Simulation summary

Cd5Cu2Cs4Se8 (P-42m, No. 111) by r2SCAN+rVV10 => V/N 28.9 A^3/atom
FeB-type LaSi (Pnma) by DFT (r2SCAN) => V/N 25.9 A^3/atom; vs expt.: volume 25.16 Å³/atom (diffraction)
BiYbO4 (Fddd, No. 70) by DFT (r2SCAN) => V/N 12.4 A^3/atom
RhFeLa2O6 (R-3, No. 148) by r2SCAN+U => V/N 12.3 A^3/atom
AuNa5As2 (R-3m, No. 166) by r2SCAN+rVV10 => V/N 22.9 A^3/atom
Li8O7B2 (P-1, No. 2) by DFT (r2SCAN) => V/N 8.6 A^3/atom
Cs2RuI6 (I4/mmm) by r2SCAN+rVV10 => V/N 40.3 A^3/atom
Ho2Ba3O6 (Cmcm, No. 63) by hybrid DFT (HSE06) => V/N 18.5 A^3/atom
Al4GdC4 (P-3m1, No. 164) by DFT (r2SCAN) => V/N 12.6 A^3/atom
Rh4Np3Ge4 (Immm, No. 71) by DFT (r2SCAN) => V/N 18.4 A^3/atom
Mn2TaB4 (Immm, No. 71) by DFT-PBE => V/N 8.8 A^3/atom
CrMgCs2H6 (P-3m1, No. 164) by DFT (r2SCAN) => V/N 17.6 A^3/atom
Ca2Pt2Ag (Immm) by DFT (r2SCAN) => V/N 21.6 A^3/atom
V2Hf4O11 (C2/m, No. 12) by DFT-PBE => V/N 13.3 A^3/atom
FeNi4Li3O8 (P-1, No. 2) by r2SCAN+U => V/N 8.8 A^3/atom
Ga2SrGe4 (Cmc21, No. 36) by DFT (r2SCAN) => V/N 22.3 A^3/atom
AsF5 (arsenic pentafluoride) (P63/mmc, No. 194) by r2SCAN+D4 => V/N 14.2 A^3/atom; vs expt.: volume 15.42 Å³/atom (diffraction)
TaCsB2O6 (Amm2, No. 38) by r2SCAN+rVV10 => V/N 14.5 A^3/atom; vs expt.: TaCsB2O6 (Pmn21): volume 14.41 Å³/atom (diffraction)
Cu2Nb3As4 (P-3m1, No. 164) by DFT (r2SCAN) => V/N 17.0 A^3/atom
Mn2O3 (manganese(III) oxide) (Imm2, No. 44) by r2SCAN+U => V/N 10.9 A^3/atom; vs expt.: Mn2O3 (Ia-3): volume 10.43 Å³/atom (diffraction)
Cr2Re2Mn (I4/mmm) by DFT-PBE => V/N 13.1 A^3/atom
Sc2BC2 (I4/mmm, No. 139) by DFT (r2SCAN) => V/N 11.9 A^3/atom
Rh2OsLaSi2 (Cmmm, No. 65) by DFT (r2SCAN) => V/N 16.7 A^3/atom
In2ZnNaS4 (R-3m, No. 166) by r2SCAN+rVV10 => V/N 19.6 A^3/atom
V2Cr3O8 (P1, No. 1) by DFT (r2SCAN) => V/N 9.8 A^3/atom
TlLaBr6 (R3) by DFT (r2SCAN) => V/N 37.9 A^3/atom
Ti3O5 (trititanium pentoxide) (C2/m, No. 12) by DFT-PBE => V/N 11.0 A^3/atom; vs expt.: volume 10.93 Å³/atom (diffraction)
IrWB6 (R3m, No. 160) by DFT-PBE => V/N 9.4 A^3/atom
NaEuPO4 (C2/m) by DFT (r2SCAN) => V/N 13.2 A^3/atom
GaBa2Si3 (R32, No. 155) by DFT (r2SCAN) => V/N 26.2 A^3/atom
EuZn (Pm-3m) by DFT (r2SCAN) => V/N 25.7 A^3/atom; vs expt.: volume 27.61 Å³/atom (diffraction)
W8Os2C7 (R-3m) by DFT (r2SCAN) => V/N 11.1 A^3/atom